* MgB7 [No. 74]: r2SCAN+rVV10 volume 8 Å³ per atom [measured: volume = 7.95 Å³/atom (293 K, diffraction)]
* CsBaVS4 [No. 11]: PBE density 3.26 g/cm³, cohesive energy 4.33 eV/atom